DFT results

ZnZrPd2 (P63/mmc, No. 194) (lattice parameters set to MgZrPd2 values) was studied in PET-OMAD-S (machine-learned potential), where its shear modulus (Hill average) equals 34.31 GPa, its Young's modulus (Hill average) equals 93.63 GPa, its elastic constant C11 equals 164.8 GPa, its elastic constant C12 equals 87.86 GPa, its elastic constant C13 equals 79.54 GPa and its elastic constant C33 equals 218.0 GPa. In experiments on UPd2Si2 (I4/mmm), the ordered moment is 2.3 μB (for U). Within r2SCAN-L, UPd2Si2 (I4/mmm, No. 139) is found to have a density of states within about 0.4 eV of the Fermi level of 0.964 states/eV per atom and a largest spin moment on one atom of 2.348 μB. Within TASK, NiZrGeAs (P4/nmm) (at 4 GPa) (remark: doubtful: the run may have ended in a false, metastable or unconverged electronic or spin state) is found to have a density of states within about 0.2 eV of the Fermi level of 0.599 states/eV per atom, a spin polarisation near the Fermi level of -43.35 % and a largest spin moment on one atom of 0.228 μB. Within DFT-PBEsol, Ga2B2N3Sb (R3m, No. 160) is found to have a volume of 11.7 Å³/atom.